Computed values

[PBEsol on HSE06 geometries] alpha-Al2O3 in R-3c, Mg on Al's site next to interstitial H, charge +1, spin 1/2, about C1 symmetry (remark: this charge is never the stable one): total spin population on the Al atoms = -0.01 electrons, total spin population on the H atoms = 0.00 electrons, total spin population on the Mg atoms = 0.00 electrons, total spin population on the O atoms = 1.01 electrons
[DFT-r2SCAN] LuAg4 in I4/m, no. 87: unit cell dimension a = 6.704 Å, unit-cell edge length c = 4.142 Å; vs experimental value: a = 6.67, c = 4.158 Å (diffraction)
[DFT-PBEsol] F substituting for O in a TiN(001)/monoclinic HfO2(010)/TiN(001) stack, N = 9.4×10¹³ cm⁻², 2.1 Å from the electrode's outermost plane at interface 1, site with 3 Hf and 1 Ti bonds (remark: one site in one model; includes another atom's leaving its site; includes a wider rearrangement of the stack; not checked against measurements): E_f at the electrode's EF (F2 and O2 molecule references) = -0.46 eV
[transition-state theory on r2SCAN+rVV10 (no better than guessing on published processes)] bare cobalt(0001) versus amorphous SiO2, OH coverage 4.1 nm⁻², initial uptake of bis(cyclopentadienyl)cobalt with no inhibitor, precursor pressure at the surface 10 Pa (remark: this method missed its lab check on sticking probabilities; first steps on ideal surfaces, not a film's selectivity; one patch of a glass that a learned potential made; the slab has a lower form; this approach missed its lab check on selectivity; uptake on Co(0001) may be too high): decadic logarithm of the uptake rate ratio r(Co(0001))/r(SiO2) at 150 °C = 5.8, decadic logarithm of the uptake rate ratio r(Co(0001))/r(SiO2) at 250 °C = 5.3, decadic logarithm of the uptake rate ratio r(Co(0001))/r(SiO2) at 350 °C = 5.2
[DFT-PBEsol] polar orthorhombic (Pca21) ZrO2 with Mo on 6.25% of the cation sites and compensating vacancies on 3.12% of the cation sites, stress-free, one quasi-random Zr29Mo2O64 cell, uniform polarization reversal with the polar and spacer layers swapping roles (remark: the same calculation in r2SCAN+rVV10 missed its lab check; the saddle didn't fully converge; another path to the same state is lower; real films switch at far lower fields): forward-switching intrinsic Ec, from the steepest gradient of the energy–polarization path = 12.8 MV/cm, ideal coercive field from the steepest point of the switching energy profile, backward = 13.4 MV/cm
[ωB97M-V//ωB97X-D3(BJ)] the gas-phase ion-pair formation e⁻ + ZrF4(py) → ZrF4⁻ + pyridine⁺ + e⁻, py: pyridine (remark: not checked against measurements): thermochemical threshold at 0 K = 9.63 eV
[one-shot HSE06 on r2SCAN+rVV10 orbitals and geometries] a free-standing (111) film of 5 cation layers cut from monoclinic (P21/c) ZrO2, with 5 H2O taken up on each face per 49 Å² cell (remark: not checked against measurements; some molecules are loosely bound and turn easily; sensitive to the arrangement of H; the k-mesh can miss a band edge): χ (bulk CBM, two-surface average) = 0.92 eV
[DFT-r2SCAN] O-vacancy defect in a-InGaZnO4 cooled at 3 K ps⁻¹, EF at CBM, ½O2 as reference state, 168-atom structure no. 8 (remark: a learned potential made the glass; not checked against measurements; corrected for the glass's own relaxation): defect formation energy at the lowest-energy site, q = +2 = 1.94 eV
[B3LYP-D4/C-PCM] first transition state in the aqueous cleavage of the Ge-O bond of GeH2(SiH3)-OH (a cluster model of SiGe) by OH⁻, 3 further explicit waters, etchant at 1 mol/L, associative path; at this point: Ge-O forms and H transfer: r(Ge–O_leaving) = 1.918 Å, imaginary frequency magnitude = 755 1/cm, incipient Ge–O bond length = 2.433 Å, attack angle relative to the bond to the leaving group = 170 deg
[optB88-vdW//rev-vdW-DF2] CH3CH2C adsorbed on Ru(10-11) (remark: the same calculation in rev-vdW-DF2 missed its lab check): formation energy with CH4(g) and H2(g) as reference states = 1.03 eV
[r2SCAN+rVV10//rev-vdW-DF2] the reaction Ti(CH3)Cl2* → Ti(CH3)Cl* + Cl* on Al-terminated γ-TiAl(110) (remark: this method puts whole depositions too far uphill; the energy of spin polarization is rev-vdW-DF2's; the slab's lower magnetic state isn't used): reaction energy relative to isolated adsorbed species, without coadsorbate interactions = 0.39 eV
[DFT-HSE06] GaAs, migration of the Mn interstitial, path: the lowest for long-range travel, charge +2 (remark: the same calculation in r2SCAN missed its lab check): ΔVm (> 0 if the migration barrier rises under compression) = 3.6 Å³, rate of change of the diffusion barrier with equibiaxial tensile strain in the (001) plane = -18 meV/%, lower limit over orientations of the slope of hopping barrier versus tensile strain, uniaxial loading along [110] = -20 meV/%, (∂Em/∂ε)_max over orientations, uniaxial stress along [110], tension positive = 1 meV/%